formula	space group	case	functional	atomic volume [Å^3/atom]	experiment
SrGa2Ge2	P-3m1	-	DFT (LDA)	22.1	-
TaWMo	Amm2	-	DFT (r2SCAN)	16.4	-
Y6Mg2AlIn3	I4mm	-	hybrid DFT (HSE06)	26.1	-
LaIrGa3	I4mm	-	MACE-MPA-0 (machine-learned potential)	20.4	-
Cd4SSe2Te	I-42m	-	DFT (PBEsol)	28.6	-
L12 CrNi3	-	-	AM05	10.6	-
CsRbK2Cd4As4	C2/m	-	HSE12	32.1	-
CuAuSb4	Fdd2	-	DFT (r2SCAN)	24.8	-
NaRhBr6	R-3	-	hybrid DFT (HSE06)	27.9	-
Sr2MgP2	Cmc21	-	DFT (PBEsol)	26.1	-
Nb3Au	P4/mmm	-	MS-PBEl	17.6	Nb3Au (Pm-3n): volume = 17.73 Å³/atom (diffraction)
CO2	P42/mnm	at 6 GPa	PBEsol+D3	10.5	CO2 (Pa-3) at ambient pressure: volume = 14.82 Å³/atom (150 K, diffraction)
CaScZn4	Pmmm	-	DFT (PBEsol)	18.3	-
Hf2Nb2VN5	P3m1	-	DFT (r2SCAN)	10.8	-
MgZn3Se2STe	Cm	-	DFT (PBEsol)	23.8	-
Mg8Cu2AlZn	P422	-	hybrid DFT (HSE06)	19.4	-